Simulation summary

At the r²SCAN+SOC level, TaMoRh8 [Cmmm] (+2% biaxial strain in the (001) plane) shows a calculated E_gap of 0.00 eV.
According to HSE06, CsRbTeSe [P3m1] has a calculated E_gap of 1.59 eV.
At the HSE06+D3(BJ) level, C7H12Cl6N6O6 [C2] shows a calculated E_gap of 5.62 eV.
At the PBEsol level, Mg4Zr4Pd7Pt [Cm] shows a calculated E_gap of 0.00 eV.
According to PBEsol+DMFT, Nb3Mn5Co3Zn [P3m1] (-0.75% uniaxial strain along [0001]) has a calculated E_gap of 0.00 eV.
At the HSE06 level, CaAlNO [Pca21] shows a calculated E_gap of 3.54 eV.
According to PBEsol, PbOsF6 [R-3] has a calculated E_gap of 0.00 eV.
According to vdW-DF2, RuIr2Co2 [P-3m1] (spins 120° spiral) has a calculated E_gap of 0.00 eV.
According to HSE06, Cu2CdGeTe4 [I-4] has a calculated E_gap of 0.47 eV.
At the SG4 level, Zr2Hf2S7Se [Cm] (at 2 GPa) (remark: doubtful: the gap is so narrow that the bands may be crossed or inverted) shows a calculated E_gap of 0.06 eV.
According to PBEsol0, CI3F [Pnma] (on the lattice of CBr3F) has a calculated E_gap of 3.13 eV.
According to r²SCAN, AgCu5 [R32] (on the lattice of RhCu5) has a calculated E_gap of 0.00 eV.
At the r²SCAN+D3(BJ) level, In3Te4 [R-3m] (+1.6% uniaxial strain along [1-100]) shows a calculated E_gap of 0.00 eV.
According to r²SCAN+rVV10, Cs2Na2HfSe4 [C222] (on the lattice of Cs2Ag2HfSe4) has a calculated E_gap of 2.82 eV.
According to HSE06, NaH6PO6 [P212121] has a calculated E_gap of 7.24 eV.
According to RS-DDH, Ba2Sc2O5 [Pbam] (at 8 GPa) has a calculated E_gap of 4.84 eV.
According to r²SCANh, Li2ZnBr2I2 [P1] (+1% uniaxial strain along [010]) has a calculated E_gap of 4.61 eV.
According to GW (G0W0@r²SCAN), Pb5Ge3O8 [Cm] has a calculated E_gap of 2.57 eV.
At the HSE06 level, NiPd5Si3 [I-4m2] (-1% uniaxial strain along [100]) shows a calculated E_gap of 0.00 eV.
According to HSE12, BaCaAl4O8 [Pm] (-2.25% biaxial strain in the (100) plane, other dimensions held) has a calculated E_gap of 6.64 eV.
At the HSE06 level, alpha-copper gallium oxide (+2.25% shear strain between [1-100] and [0001]) (remark: doubtful: the k-points may have missed a band edge, or a crossing of bands) shows a calculated E_gap of 2.43 eV. As measured, unstrained CuGaO2 (R-3m) has a band gap of 2.55 eV (powder, optical absorption).
At the PBEsol level, Y2ScNbO7 [Cmcm] shows a calculated E_gap of 2.85 eV.
At the HSE06 level, Au2HgSiSeTe3 [P1] shows a calculated E_gap of 0.62 eV.
According to PBEsol, Mg4CdHgS6 [P2/m] has a calculated E_gap of 0.65 eV.